DFT results

G0W0 from r2SCAN predicts that KB2F7 (P21/c) has a lowest direct r2SCAN+G0W0 bandgap of 13.80 eV and a difference between the direct and fundamental band gaps (G0W0 from r2SCAN) of 0.01 eV.
r²SCAN gives AgMn2BS4 (Pmn21) a computed direct band gap of 2.35 eV.
r²SCAN gives UCu2Si2 (I4/mmm) a largest local moment of 2.35 μ_B, a spontaneous magnetization of 0.00 T, an absolute value of the spin polarization at E_F of 0.0 % and a ferromagnetic stabilization energy relative to the lowest competing magnetic order of -4 meV per magnetic atom. Experiment gives UCu2Si2 (I4/mmm) an ordered moment of 2 μB (for U, neutron powder diffraction) and a saturation moment per atom of 0.31 μB (single crystal, 4.2 K, magnetisation).
HSE06 gives LiInSi2Se6 (Fdd2) a computed direct band gap of 2.78 eV.
PBE gives TbCuZn (Pnma) a density of 8.37 g/cc and a DOS(E_F) of 0.64 per eV per atom.
r2SCAN+U+rVV10 predicts that Mn3Br7 (P-1) has an average volume per atom of 27.3 Å³/atom.
r2SCAN+U predicts that NiTc2O8 (P-3m1) has a density of 3.67 g/cc and an E_hull (compound itself excluded from the hull) of -107 meV/atom.
r2SCAN+rVV10 predicts that VAsO4 (I41md) has a density of 5.42 g/cc, an E_hull (compound itself excluded from the hull) of 39 meV/atom, a cohesive energy of 5.19 eV/atom and a DOS(E_F) of 0.07 per eV per atom.
PBE gives TaCo3B2 (Cmmm) (no spin) a shear modulus μ of 156 GPa and a Young's modulus of 395 GPa.
r²SCAN predicts that K2Fe(CN)4 (P4/m) has an average volume per atom of 33.9 Å³/atom.
r2SCAN+rVV10 gives CsTaAs2 (I-42d) a magnetization M of 0.00 Bohr magnetons per atom.
PBE gives KCu3S2 (P-3m1) an enthalpy of formation of -0.53 eV/atom.
r2SCAN+U+rVV10 predicts that CoBrCl (Pna21) has a maximal altermagnetic spin-splitting energy of 0.17 eV, an average AM spin splitting of 0.026 eV and an energy of the lowest non-altermagnetic order relative to the lowest altermagnetic order of 4.9 meV per magnetic atom.
r²SCAN gives LaRhGe3 (I4mm) a magnetization M of 0.00 Bohr magnetons per atom.
PBE predicts that kieserite (MgSO4·H2O) has an average volume per atom of 10.4 Å³/atom. Experimentally, MgSO4·H2O (C2/c) has a volume of 9.84 Å³/atom (113 K, diffraction).
r²SCAN predicts that NdMnNiGe2 (P4/nmm) (remark: 4f moments left out) has a largest local moment of 3.71 μ_B, a spontaneous magnetization of 0.00 T, an absolute value of the spin polarization at E_F of 0.0 % and a ferromagnetic stabilization energy relative to the lowest competing magnetic order of -135 meV per magnetic atom.